{"formula": "monoclinic C4H12Ag2N4O8Pt", "sg": "P2_1/c", "case": "at 1 gigapascals", "xc": "rVV10", "volume per atom [A^3/atom]": 9.9, "experiment": "C4H12Ag2N4O8Pt (P21/c) at ambient pressure: volume 10.39 Å³/atom (120 K, diffraction)"}
{"formula": "monoclinic F4Sn", "sg": "C2/c", "xc": "PET-MAD-S 1.6+D3(BJ) (machine-learned potential)", "volume per atom [A^3/atom]": 11.0, "experiment": "F4Sn (I4/mmm): volume 13.01 Å³/atom (diffraction)"}
{"formula": "orthorhombic Al2Ti", "sg": "Pmmn", "case": "+1.5% isotropic strain within the (001) plane", "xc": "PET-OMAD-S (machine-learned potential)", "volume per atom [A^3/atom]": 16.5, "experiment": "unstrained Al2Ti (Cmmm): volume 16.09 Å³/atom (diffraction)"}
{"formula": "monoclinic Ba2Bi2O5", "sg": "P2_1/c", "case": "+0.75% axial strain in the [010] direction", "xc": "DFT (PBEsol)", "volume per atom [A^3/atom]": 18.4}
{"formula": "monoclinic C18H10Cl2O2Te2", "sg": "P2_1/c", "xc": "rVV10", "volume per atom [A^3/atom]": 12.1}
{"formula": "trigonal Al3CN5Ti3", "sg": "P3m1", "xc": "DFT (r2SCAN)", "volume per atom [A^3/atom]": 9.1}
{"formula": "tetragonal BaHO2V", "sg": "P4/mmm", "xc": "SevenNet-l3i5 (machine-learned potential)", "volume per atom [A^3/atom]": 13.3}
{"formula": "CsNaOsO4", "sg": "I-4", "xc": "SOGGA11-X", "volume per atom [A^3/atom]": 23.7}
{"formula": "orthorhombic BiO4Sc", "sg": "Cmmm", "case": "+1% isotropic strain within the (010) plane", "xc": "MACE-MPA-0 (machine-learned potential)", "volume per atom [A^3/atom]": 13.7}
{"formula": "rhombohedral CInTi2", "sg": "R-3m", "xc": "PET-OMat-S (machine-learned potential)", "volume per atom [A^3/atom]": 15.2}
{"formula": "orthorhombic As2CrMo", "sg": "Pmc2_1", "case": "at 12 gigapascals", "xc": "DFT (PBEsol)", "volume per atom [A^3/atom]": 13.9}
{"formula": "cubic Al3Zr", "xc": "SevenNet-l3i5 (machine-learned potential)", "volume per atom [A^3/atom]": 17.3, "experiment": "Al3Zr (I4/mmm): volume 17.34 Å³/atom (diffraction)"}
{"formula": "tetragonal Cu2Fe5V", "sg": "I4/mmm", "xc": "SevenNet-0 (machine-learned potential)", "volume per atom [A^3/atom]": 11.6}
{"formula": "monoclinic PbSe5Sn4", "sg": "C2/m", "xc": "PET-OMat-S (machine-learned potential)", "volume per atom [A^3/atom]": 28.2}
{"formula": "orthorhombic Cd3Ti2", "sg": "Fdd2", "xc": "PET-OMat-S (machine-learned potential)", "volume per atom [A^3/atom]": 19.9}
{"formula": "trigonal As2Bi2Hf3Ti", "sg": "P3m1", "xc": "HSEsol", "volume per atom [A^3/atom]": 21.0}
{"formula": "gahnite (Al2O4Zn)", "case": "-1% axial strain in the [110] direction", "xc": "DFT (PBEsol)", "volume per atom [A^3/atom]": 9.4, "experiment": "unstrained Al2O4Zn (Fd-3m): volume 9.44 Å³/atom (diffraction)"}
{"formula": "rhombohedral AlCu3Y2", "sg": "R-3m", "xc": "DFT (r2SCAN)", "volume per atom [A^3/atom]": 17.6}
{"formula": "orthorhombic O5PdRaSr2", "sg": "Immm", "case": "-1.6% axial strain in the [010] direction", "xc": "DFT (PBEsol)", "volume per atom [A^3/atom]": 15.2}
{"formula": "monoclinic Ag2Cu3PdSn2", "sg": "Pm", "xc": "DFT (r2SCAN)", "volume per atom [A^3/atom]": 16.1}
{"formula": "Ca2CuGe2", "sg": "C2/m", "xc": "DFT (r2SCAN)", "volume per atom [A^3/atom]": 21.3}
{"formula": "Ti2FeCo9", "sg": "P4/mmm", "xc": "DFT (PBEsol)", "volume per atom [A^3/atom]": 11.0}
{"formula": "tetragonal AlWZr2", "sg": "P4/mmm", "xc": "DFT (PBEsol)", "volume per atom [A^3/atom]": 18.7}
{"formula": "tetragonal Ag4Ba2CuGe3", "sg": "P-4m2", "case": "+1.5% isotropic strain within the (001) plane", "xc": "PET-OMAD-S (machine-learned potential)", "volume per atom [A^3/atom]": 22.1}